Computed values

When Ti₄CoZn₃ (P4/mmm) is calculated with DFT-LDA, the theoretical bandgap is 0.00 eV. When ScZnGa (P6̄2m) is calculated with DFT-LDA, the average DOS within approximately ±0.2 eV of the Fermi level is 0.641 states/eV per atom. We ran PBEsol+SOC on Mo₃Co₂Ni (P6̄m2) and found that its total magnetic moment per atom is 0.16 μB/atom. When TiSn3SSe7 (P3m1) is calculated with r2SCAN+D3(BJ), the length of lattice vector a is 3.743 angstrom, the cell length c is 24.57 angstrom, the crystal density is 5.507 g/cm^3, the mean nearest-neighbour distance is 2.650 angstrom, the distance from tin to the closest atom in its first coordination shell is 2.598 angstrom and the longest Sn bond length in the first coordination shell is 2.690 angstrom. We ran MACE-MPA-0 (machine-learned potential) on Mn₇Ni (I4/mmm) (remark: not the ground state) and found that its ΔH_f is -0.03 eV atom⁻¹. When V2O5 (Pbam) is calculated with r2SCAN meta-GGA, the average volume per atom is 13.6 Å³ per atom. As measured, V2O5 (Pmmn) has a volume of 12.65 Å³/atom (diffraction). When ZrSn₂Se₃S₃ (R3) is calculated with r2SCAN+D3(BJ), the ΔH_f is -0.85 eV atom⁻¹. When Rh₅PtNi₄ (P3m1) (-2.4% [0001] uniaxial strain) is calculated with DFT (PBEsol), the average DOS within approximately ±0.2 eV of the Fermi level is 1.859 states/eV per atom, the electron spin polarization in an energy window around E_F is -13.76 %, the largest local magnetic moment (spin contribution) is 0.763 Bohr magnetons, the E(ε) − E(0) is 6.833 meV per atom and the uniaxial tensile stress (negative in compression) is -7.177 GPa. When indium nitride (InN) (P4₂/mnm) is calculated with HSEsol, the theoretical bandgap is 0.71 eV. Experimentally, InN (phase not stated) has a band gap of 0.7 eV (298 K, low doping, approximate). When Be2Zn3S4Te (R3m) is calculated with DFT (PBEsol), the wavenumber of the lowest-lying optical phonon at the Brillouin zone centre (negative if imaginary) is 49.35 1/cm, the strong-absorption edge at α = 10 × 10⁴ cm⁻¹ is 3.637 eV, the reflectance R at λ = 589 nm is 22.22 %, the refractive index at a wavelength of 589 nm is 2.783, the k at 589 nm is 0.013 and the refractive index at a wavelength of 193 nm is 2.452. When RuIn₃ (P4₂/mnm) is calculated with BLYP, the average volume per atom is 25.0 Å³ per atom. We ran r2SCAN meta-GGA on TiAl₂ (I4₁/amd) (-1.5% equibiaxial strain in (001)) and found that its length of lattice vector a is 3.890 angstrom, its cell length c is 24.35 angstrom, its crystal density is 3.672 g/cm^3, its mean nearest-neighbour distance is 2.714 angstrom, its distance from titanium to the closest atom in its first coordination shell is 2.716 angstrom and its longest Ti bond length in the first coordination shell is 3.005 angstrom. When unstrained TiAl2 (HfGa2 type, I41/amd) is measured, a = 3.976, c = 24.36 Å. When unstrained TiAl2 (I41/amd) is measured, the density is 3.512 g/cm³ (X-ray density). We ran r2SCAN meta-GGA on MnP-type iridium monosilicide (Pnma) (+1% equibiaxial strain in (001)) and found that its longest Ir bond length in the first coordination shell is 2.576 angstrom and its out-of-plane strain ε_⊥ for the (001) orientation is -0.826 %. When SrAu₃Pb (P4/nmm) is calculated with SevenNet-0 (machine-learned potential), the ΔH_f is -0.37 eV atom⁻¹. When ordered MgIn₀.₇₅Ga₀.₂₅ (P4/mmm) is calculated with HSE06 hybrid DFT, the theoretical bandgap is 0.00 eV. When C₁₈H₈O₄ (P2₁/c) is calculated with r2SCAN+D3(BJ), the CBM effective mass is 1.71 mₑ.